{"compound": "NbMoO4", "space_group": "Cmmm", "method": "r2SCAN+U+rVV10, without spin-orbit coupling, at 300 K", "density-of-states mass of the electrons [mₑ]": 1.06, "density-of-states mass of the holes [mₑ]": 3.42}
{"compound": "I₄Zr", "space_group": "P2/c", "method": "r2SCAN+rVV10", "magnetic moment [μB per atom]": 0.00}
{"compound": "Gd₂HgS₄", "space_group": "Fd-3m", "system": "gap: HSE06, wavelength: 589, thickness: 500", "method": "r2SCAN with independent particles and HSE06's gap", "spread of the onset of absorption between polarisations [eV]": 0.01, "absorption coefficient at 589 nm [per μm]": 2.61, "limiting solar efficiency of a film 500 nm thick [%]": 29.2, "electronic permittivity by independent particles": 6.51}
{"compound": "B₂CeCrO₆", "space_group": "R-3", "method": "r2SCAN+U", "shear modulus [GPa]": 59, "Young's modulus [GPa]": 157}
{"compound": "Li5Ga4", "space_group": "P-3m1", "system": "(0001) surface", "method": "r2SCAN", "remark": "on (0001), with the saddle 0.28 eV below the gas", "barrier to splitting gaseous H2O in r2SCAN [eV]": 0.00}
{"compound": "Al₄CoCu₃", "space_group": "P4/mmm", "method": "r2SCAN", "largest atomic moment [μB]": 0.88, "magnetisation [T]": 0.00, "size of the spin polarisation at Fermi level [%]": 0.00, "lead of parallel spins over the best other order [meV per magnetic atom]": -6}
{"compound": "Fe₂Ga₃Mn", "space_group": "P4/mmm", "method": "r2SCAN", "density [g/cm³]": 7.85, "energy above competing phases [meV/atom]": 33, "cohesive energy [eV/atom]": 3.64, "states at Fermi level [per eV per atom]": 0.41}
{"compound": "GaSr₂", "space_group": "Pnma", "system": "(001) slab", "method": "r2SCAN+rVV10", "surface energy [J/m²]": 0.41}
{"compound": "N₃ZnZr₆", "space_group": "P2₁/m", "method": "r2SCAN", "surface energy of the lowest termination of the easiest face at the N-rich limit [J/m²]": 1.69, "work function of the lowest termination of the easiest face at the N-rich limit [eV]": 3.76}
{"compound": "BeCu₂SnTe₄", "space_group": "I-42m", "system": "(112) slab, slab: large", "method": "the study of adsorption in HSE06 (starting from r2SCAN+rVV10's structures)", "adsorption energy of H by HSE06 [eV]": -0.66}
{"compound": "CuPt-type In₀.₅Ga₀.₅P", "method": "r2SCAN", "electronic permittivity by r2SCAN": 9.63}
{"compound": "PtGe2", "space_group": "Fm-3m", "system": "(331) surface", "method": "r2SCAN", "work function [eV]": 4.66}
{"compound": "AgInMg₂Se₄", "space_group": "Pmn2₁", "method": "a hybrid's calculation of manganese's light (HSE06 ΔSCF on r2SCAN+U's structure, scaled to measurement)", "energy of Mn²⁺'s emission [eV]": 2.144}
{"compound": "Ag₂YZn₃", "space_group": "P6/mmm", "method": "r2SCAN", "density [g/cm³]": 7.74, "energy above competing phases [meV/atom]": 14, "cohesive energy [eV/atom]": 2.66, "states at Fermi level [per eV per atom]": 0.44}
{"compound": "Al₃Cr₄LuMg₄S₁₆", "space_group": "P2/m", "system": "(111) slab", "method": "r2SCAN", "remark": "may be polar", "surface energy [J/m²]": 0.81}
{"compound": "orthorhombic GeS", "space_group": "Pnma", "method": "HSE06", "calculated least direct gap [eV]": 1.76, "calculated band gap with spin-orbit coupling [eV]": 1.61, "measured": "smallest direct gap 1.6 eV (single crystal, room-temperature absorption), band gap 1.8 eV (300 K)"}
{"compound": "NbSe₃", "space_group": "Cmcm", "method": "rev-vdW-DF2", "volume [Å³ per atom]": 21.4, "measured": "NbSe3 (P21/m): volume 21.30 Å³/atom (diffraction)"}
{"compound": "KTb2CuS4", "space_group": "Cmcm", "method": "r2SCAN+rVV10", "formation energy [eV per atom]": -1.95}
{"compound": "ordered Sn₀.₂₅Ge₀.₇₅O₂", "space_group": "Immm", "system": "Al incorporated on the Sn sublattice", "method": "the study of a defect in HSE06 (with r2SCAN's lattice and size correction)", "defect's acceptor level by HSE06, above the valence-band top [eV]": 0.60, "defect's deepest level by HSE06, from the nearer band edge [eV]": 0.60}
{"compound": "Ca3MgTe4", "space_group": "Cmmm", "method": "HSE06", "volume [Å³ per atom]": 30.9}
{"compound": "Be₂P₂Sr", "space_group": "I4/mmm", "method": "HSE06", "magnetic moment [μB per atom]": 0.00}
{"compound": "PaC2", "space_group": "I4/mmm", "system": "(110) surface", "method": "r2SCAN", "work function [eV]": 2.27}
{"compound": "HfIn₃Mg₂", "space_group": "Cmmm", "method": "r2SCAN+rVV10", "formation energy [eV per atom]": -0.20}
{"compound": "PbTe₄Y₂", "space_group": "C2/m", "method": "r2SCAN+rVV10", "magnetic moment [μB per atom]": 0.00}
{"compound": "Ba₆F₂₆Mg₇", "space_group": "Immm", "system": "(123) slab", "method": "r2SCAN", "surface energy [J/m²]": 0.60}
{"compound": "B₄TaW₃", "space_group": "Pmm2", "system": "(111) slab", "method": "RPBE", "adsorption energy of H by RPBE [eV]": -0.147}
{"compound": "ordered In₀.₂₅Al₀.₇₅P", "space_group": "P-43m", "system": "vanadium incorporated on the In sublattice", "method": "r2SCAN, against HSE06's band edges", "defect's donor level, below the conduction-band bottom [eV]": 2.07, "defect's acceptor level, above the valence-band top [eV]": 2.07, "defect's deepest level, from the nearer band edge [eV]": 0.34}
{"compound": "O₅V₂", "space_group": "Pmmn", "method": "HSE06", "calculated band gap [eV]": 3.73, "measured": "band gap 2.35 eV"}
{"compound": "YBiTe3", "space_group": "R3m", "method": "HSE06", "calculated least direct gap [eV]": 1.41, "calculated band gap with spin-orbit coupling [eV]": 0.13}
{"compound": "FeSe₂Tl", "space_group": "C2/m", "system": "(001) slab", "method": "r2SCAN", "ionization energy [eV]": 4.78}
{"compound": "Ag₁₆O₄₈OsTa₁₅", "space_group": "R-3", "method": "r2SCAN", "volume [Å³ per atom]": 12.1}
{"compound": "AgB₁₆O₄₈Sr₇Zr₈", "space_group": "P-1", "method": "r2SCAN0", "remark": "the magnetic order is undecided", "largest atomic moment [μB]": 0.58, "magnetisation [T]": 0.01}